Calculated properties

compound & symmetry & system & theory & remark & result & measured \\
\hline
tetragonal TaNi9Sb2 & P4/mmm & substitutional W impurity at the Ta site (WTa), sublattice concentration 1/4 & r2SCAN & - & DOS within ~0.4 eV of E_F 0.692 states/eV per atom & - \\
cubic Ba2CoVO6 & Fm-3m & - & PBEsol & doubtful: the run may have ended in a false, metastable or unconverged electronic or spin state & bulk modulus B_0 87 GPa & - \\
Mg4HfAg5 & P4/mmm & (101) surface, 9.4 Å film & PBEsol & - & work function Φ 3.8 eV & - \\
CrB-type SrGe & - & - & PBEsol & - & DOS within ~0.2 eV of E_F 0.396 states/eV per atom; mean magnitude of the group velocity on the Fermi surface 4.234 10⁵ m/s & - \\
monoclinic Ba2MgO3 & C2/c & (001) slab, 12.5 Å thick & r2SCAN & - & surface energy 0.8 J/m^2 & - \\
monoclinic La2Fe2Al2C & C2/m & - & r2SCAN & - & DOS within ~0.2 eV of E_F 0.611 states/eV per atom & - \\
La2ScFeO6 & P-1 & neutral O vacancy (site 2 of 3), 30-atom cell, from the pure elements & PBEsol & not the ground state & defect formation enthalpy ΔH_f 4.4 eV & - \\
tetragonal Ti2TaGe & P4/mmm & (110) slab, 4.7 Å thick & HSE12+SOC & - & computed bandgap 0.0 eV & - \\
rhombohedral ordered In0.6Al0.4Sb & R3m & (11-20) slab, 6.8 Å thick & HSE06 & - & E_vac − E_CBM 4.4 eV & - \\
B-V2O5 & C2/c & substitutional Co impurity at the vanadium site (Co_V), sublattice concentration 1/8 & r2SCAN+rVV10 & - & net spin magnetic moment per cell 4 μ_B; largest local magnetic moment (spin contribution) 2.096 μ_B & - \\
trigonal Ru2Co5Ni3 & P3m1 & substitutional Fe impurity at the Co site (FeCo) (next to 9 Co and 3 Ru), 20% Fe-doped & OFR2 & doubtful & net spin magnetic moment per cell 9.555 μ_B & - \\
BaTa4O6 & P4/mmm & Sr substituting for Ba, 1 in 4 & HSE06 & doubtful: it includes the strain energy of another functional's geometry & substitution energy 0.2 eV & - \\
Na4InBr5 & - & (100) thin film, approx. thickness: 14 Å, orientation: {310} (parent cubic basis), substitution: Ag for outermost Na & HSE06 & - & ionisation energy 4.9 eV & - \\
Sc3Zr2Co2 & - & (001) film, about 15 Å thick (on the ordered crystal's own axes), with Y for the outermost Sc & LDA+SOC & - & work function Φ 2.8 eV & - \\
monoclinic ordered InP0.5As0.5 & Cm & (010) slab, 6.3 Å thick & HSE06 & - & mean NN distance 2.562 Å; separation of the film's two opposite outermost atomic planes 4.801 Å; shortest interatomic distance 2.514 Å & - \\
monoclinic Co4Ni & C2/m & (100) slab, 10.6 Å thick & MS0 & doubtful: it includes the strain energy of another functional's geometry & surface energy 2.7 J/m^2 & - \\
monoclinic Ba7LaBi2Se4 & Pm & close dopant pair & HSE06 & doubtful: it includes the strain energy of another functional's geometry & pair interaction energy E_int (negative values indicate attraction) -0.189 eV & - \\
rhombohedral Ba2AuP & R3m & (11-20) slab, 6.8 Å thick & HISS+SOC & - & ionisation energy 3.3 eV & - \\
monoclinic Li4Ca3Si2N6 & C2/m & neutral native N interstitial (N_i), 30-atom simulation cell & PBEsol & - & computed energy separation between the highest filled and lowest empty states 0.635 eV & - \\
Y3CoAlS7 & P63 & neutral Y vacancy, 24-atom cell & HLE17 & doubtful: the moment doesn't fit the electron count, so bands are partly filled on this k-mesh & net spin magnetic moment per cell 0.883 μ_B; largest local magnetic moment (spin contribution) 0.160 μ_B & - \\
tetragonal ordered Ga0.4Al0.6N & I-4m2 & neutral N-on-Ga antisite (NGa), 50-atom simulation cell & HSE06 & - & computed width of the largest electronic gap close to E_F 1.302 eV; computed energy separation between the highest filled and lowest empty states 1.302 eV & Ga0.4Al0.6N (alloy, wurtzite, P63mc): band gap 4.72 eV (film, 295 K, optical transmission) \\
monoclinic ordered Hg0.2Zn0.8S0.6Te0.4 & Cm & neutral Zn vacancy defect (VZn) (next to 4 S), 30-atom supercell, referenced to the pure elements & PBEsol & - & defect formation enthalpy ΔH_f 2.9 eV & - \\
Cs2NbClI5 & I4mm & neutral Cl vacancy, 36-atom cell, from the pure elements & MACE-MPA-0 (machine-learned potential) & - & defect formation enthalpy ΔH_f 2.2 eV & - \\
La26As13Te11Br2 & P1 & far pair & HSE06 & doubtful: it includes the strain energy of another functional's geometry & pair interaction energy E_int (negative values indicate attraction) 0.004 eV & - \\